compound  space group  case  functional  result  expt.
α-KHF2  I4/mcm  -  HSE06 hybrid DFT  calculated least direct gap 9.53 eV  -
LuHSe  P-6m2  -  HSE06 hybrid DFT  calculated least direct gap 2.72 eV  -
MgCu2-type LuAl2  -  -  DFT (PBEsol)  logarithmic mean energy of the phonons that couple 18.7 meV; London penetration depth without defects 55 nm; coherence length without defects 2840 nm; product of λ and the phonons' mean square energy 207 meV²  -
tetragonal MgTcP  P4/nmm  -  r2SCAN meta-GGA  formation energy -0.54 eV/atom  -
tetragonal RbSn2Cl5  I4/mcm  -  HSE06, on the structure from r2SCAN+rVV10, of the electrons alone, at long wavelengths  birefringence in HSE06 0.239; refractive index in HSE06 1.956  -
tetragonal GaAl2  I4/mmm  -  r2SCAN meta-GGA  calculated band gap 0.00 eV  -
YF3  P63/m  -  r2SCAN meta-GGA  volume 13.3 Å³/atom  YF3 (Pnma): volume 11.95 Å³/atom (diffraction)
AgMoO2(AsO4)  P21/c  -  r2SCAN with independent particles and HSE06's gap  electronic permittivity by independent particles 4.39; Abbe number 15.7; spread of the onset of absorption between polarisations 0.02 eV; limiting solar efficiency of a film 500 nm thick 3.0 %; absorption coefficient at 589 nm 0.00 per μm  -
tetragonal CaPb  P4/mmm  -  r2SCAN meta-GGA  density 6.98 g/cm³; energy above competing phases -40 meV/atom; cohesive energy 3.11 eV/atom; states at Fermi level 0.33 per eV per atom  -
tetragonal ThSnTe  I4/mmm  -  r2SCAN+rVV10  density 8.99 g/cm³; energy above competing phases -126 meV/atom; cohesive energy 5.26 eV/atom; states at Fermi level 0.19 per eV per atom  -
orthorhombic NaLi2Br3  Cmc21  -  DFT (PBEsol)  volume 27.2 Å³/atom  -
monoclinic NbS2Br2  C2/m  -  r2SCAN+rVV10  calculated least direct gap 1.62 eV  -
tetragonal BaO2  I4/mmm  -  r2SCAN meta-GGA  hole mass in the heaviest direction 5.81 mₑ; holes' distance to the next band at their edge 0.00 eV; electrons' least distance to the next band, among the states near their edge 1.69 eV; holes' least distance to the next band, among the states near their edge 0.00 eV; mean mass of the heavier carrier 2.94 mₑ; ratio of the heavier carrier's mean mass to the lighter one's 5.12  -
monoclinic Y2Ti3WO12  P21/c  -  r2SCAN meta-GGA  electronic permittivity 5.43; lowest optical vibration 71 cm⁻¹; highest vibration at Γ, with the longitudinal shift 900 cm⁻¹  -
trigonal Rb6O2Te  P-31m  -  the Bethe-Salpeter equation (on r2SCAN's bands)  binding energy of the lowest singlet exciton by the Bethe-Salpeter equation 0.477 eV; height of the first bright exciton above the lowest singlet 293 meV; total oscillator strength of the first bright exciton 0.13 per nm³  -
rhombohedral Al6B19O30N5  R3m  -  r2SCAN meta-GGA  volume 7.7 Å³/atom  -
B2 ScAl  Pm-3m  -  r2SCAN+rVV10  volume 19.0 Å³/atom  -
cubic Cs2RbSbO3  P213  -  r2SCAN meta-GGA  formation energy -1.65 eV/atom  -
orthorhombic LaRe4Ge2  Cmmm  element: Ge  PBEsol, harmonic  lowest optical phonon at Γ (negative if imaginary) by PBEsol 97 cm⁻¹; highest phonon at Γ without the LO shift by PBEsol 251 cm⁻¹; lowest phonon among the waves that double the cell (negative if imaginary) by PBEsol 49 cm⁻¹; most imaginary phonon (negative, or 0 if there is none) by PBEsol 0 cm⁻¹; top of the phonon spectrum by PBEsol 273 cm⁻¹; mean phonon frequency by PBEsol 159 cm⁻¹  -
trigonal BaIn2Te2  P-3m1  element: Ba  PET-MAD, harmonic (on a structure that the potential relaxed and DFT didn't)  lowest optical phonon at Γ (negative if imaginary) by a learned potential 38 cm⁻¹; highest phonon at Γ without the LO shift by a learned potential 119 cm⁻¹; lowest phonon among the waves that double the cell (negative if imaginary) by a learned potential 12 cm⁻¹; most imaginary phonon (negative, or 0 if there is none) by a learned potential 0 cm⁻¹; top of the phonon spectrum by a learned potential 135 cm⁻¹; mean phonon frequency by a learned potential 73 cm⁻¹  -
monoclinic CsBi2ClF6  C2/m  -  r2SCAN+rVV10  formation energy -2.52 eV/atom  -
tetragonal LiPb2Br5  I4/mcm  -  r2SCAN+rVV10  net magnetic moment 0.00 μB/atom  -
triclinic MoTe4Br  P-1  -  r2SCAN+rVV10  static dielectric constant 18.7  -
tetragonal RbReO4  I-42m  -  r2SCAN meta-GGA  calculated band gap 4.70 eV  -